{"compound": "NaLaHf2O6", "space_group": "Imm2", "method": "HSE06@PBE", "theoretical energy band gap [eV]": 5.89}
{"compound": "ZrTiSe4", "space_group": "P-4m2", "system": "on the lattice of ZrSnSe4", "method": "DFT (PBEsol)", "average nearest-neighbor distance [Å]": 2.640, "Ti-site bond length averaged over the 4 nearest neighbours [Å]": 2.611}
{"compound": "zinc-blende Si0.5Ge0.5", "space_group": "F-43m", "method": "optB88-vdW", "Voigt–Reuss–Hill shear modulus [GPa]": 54.15, "Hill-averaged Young's modulus [GPa]": 130.1, "C11 [GPa]": 126.6, "C12 [GPa]": 45.55, "C44 [GPa]": 65.75}
{"compound": "ordered Mg0.5Cd0.5Se", "space_group": "R-3m", "method": "vdW-DF-cx", "Voigt–Reuss–Hill shear modulus [GPa]": 38.41, "Hill-averaged Young's modulus [GPa]": 97.07, "C11 [GPa]": 120.5, "C12 [GPa]": 39.94, "C13 [GPa]": 45.77}
{"compound": "Ga3Al3As2PSb3", "space_group": "P31m", "system": "P31m site ordering, fraction of unlike pairs = 67%", "method": "PET-OMat-S+D3(BJ) (machine-learned potential)", "average volume per atom [Å³ per atom]": 25.2}
{"compound": "GeS", "system": "sheet", "method": "PBE0@PBE", "electron affinity (EA) [eV]": 2.78}
{"compound": "ordered Hg0.5Zn0.5S", "space_group": "R3m", "method": "Stillinger-Weber (force field)", "remark": "without LO-TO splitting", "ω_max(Γ) [cm-1]": 450}
{"compound": "NiSi2", "space_group": "Fm-3m", "method": "SevenNet-l3i5 (machine-learned potential)", "average volume per atom [Å³ per atom]": 13.4, "lab value": "volume = 13.17 Å³/atom (diffraction)"}